K2SiN2 (space group Ibam, no. 72) was studied in DFT (r2SCAN), where its volume equals 16.5 Å³ per atom. Experimentally, NbPd3 (I4/mmm) has a volume of 15.01 Å³/atom (diffraction). Within DFT (r2SCAN), D022 NbPd3 (space group I4/mmm, no. 139) is found to have a volume of 15.3 Å³ per atom. Measurements on WO3 (P4/nmm) find a volume of 13.83 Å³/atom (diffraction). Within hybrid DFT (HSE06), WO3 (space group P4/nmm, no. 129) is found to have a volume of 13.9 Å³ per atom. Within DFT (r2SCAN), Li2Cu3 (space group P-1) is found to have a volume of 13.2 Å³ per atom. Tm2Cu2Hg (space group P4/mbm, no. 127) was studied in DFT (r2SCAN), where its volume equals 19.6 Å³ per atom. Experiment gives KCO2N5 (P21/c) a volume of 13.94 Å³/atom (200 K, diffraction). Within DFT (r2SCAN), KCO2N5 (space group P21/c, no. 14) is found to have a volume of 14.0 Å³ per atom. SmCuIn2 (space group Cmcm, no. 63) was studied in DFT (r2SCAN), where its volume equals 22.0 Å³ per atom. When Ba2MnMoO6 (Fm-3m) is measured, the volume is 13.62 Å³/atom (diffraction). Within r2SCAN+U, double perovskite Ba2MnMoO6 is found to have a volume of 13.8 Å³ per atom. Lu3PtAl3Ge2 (space group P-62m, no. 189) was studied in r2SCAN+rVV10, where its volume equals 18.5 Å³ per atom. As measured, BiFeO3 (R3c) has a volume of 12.36 Å³/atom (296 K, diffraction). β-BiFeO3 was studied in r2SCAN+U, where its volume equals 12.0 Å³ per atom. Ca3Ga2Sn2 (space group Immm, no. 71) was studied in DFT (r2SCAN), where its volume equals 27.3 Å³ per atom. Rh3Te4 (space group C2/m, no. 12) was studied in r2SCAN+rVV10, where its volume equals 21.9 Å³ per atom. Within DFT (r2SCAN), ZnGaAlO4 (space group Imma, no. 74) is found to have a volume of 9.9 Å³ per atom. B2AsP (space group P-4m2, no. 115) was studied in hybrid DFT (HSE06), where its volume equals 12.5 Å³ per atom. Within r2SCAN+rVV10, Al2GeSe (space group I-42d, no. 122) is found to have a volume of 23.4 Å³ per atom. Within hybrid DFT (HSE06), CuCdAlTe3 (space group Cm) is found to have a volume of 30.0 Å³ per atom. CaNi3Al2 (space group P6/mmm, no. 191) was studied in DFT (r2SCAN), where its volume equals 14.9 Å³ per atom. BaSr2MgSi2O8 (space group P-3m1, no. 164) was studied in r2SCAN+rVV10, where its volume equals 13.0 Å³ per atom. Within DFT (r2SCAN), BeGeSbP (space group Cc, no. 9) is found to have a volume of 21.1 Å³ per atom. As measured, K2AgVSe4 (Fddd) has a volume of 28.67 Å³/atom (diffraction). K2AgVSe4 (space group Fddd) was studied in DFT (r2SCAN), where its volume equals 29.1 Å³ per atom. Experiment gives ThN (Fm-3m) a volume of 17.01 Å³/atom (diffraction). rock salt ThN was studied in DFT-PBEsol, where its volume equals 16.8 Å³ per atom. Within r2SCAN+rVV10, SrHg2Sn2 (space group C2/m) is found to have a volume of 27.6 Å³ per atom. NbPt5 (space group Cmmm, no. 65) was studied in DFT (r2SCAN), where its volume equals 15.6 Å³ per atom. Measurements on CaNiN (P42/mmc) find a volume of 14.98 Å³/atom (diffraction). Within DFT (r2SCAN), CaNiN (space group P42/mmc, no. 131) is found to have a volume of 14.6 Å³ per atom. Within DFT (r2SCAN), SrZn2BeO4 (space group I-42m, no. 121) is found to have a volume of 11.2 Å³ per atom. Within DFT (r2SCAN), La3BiO6 (space group Ia-3, no. 206) is found to have a volume of 18.1 Å³ per atom. Pb4Zr3TiO12 (space group P1) was studied in DFT (r2SCAN), where its volume equals 14.0 Å³ per atom. HgZrS2 (space group P-3m1) was studied in rev-vdW-DF2, where its volume equals 25.9 Å³ per atom. Experimentally, Hf2Ga3 (Fdd2) has a volume of 17.53 Å³/atom (diffraction). Within DFT (r2SCAN), Hf2Ga3 (space group Fdd2, no. 43) is found to have a volume of 17.3 Å³ per atom. Within DFT (r2SCAN), Mn5Co6Ga (space group P-3m1, no. 164) is found to have a volume of 11.6 Å³ per atom. Within rev-vdW-DF2, Pb2La4ICl2 (space group P-3m1) is found to have a volume of 33.6 Å³ per atom. Within DFT (r2SCAN), GaZrSe (space group P4/nmm, no. 129) is found to have a volume of 19.4 Å³ per atom.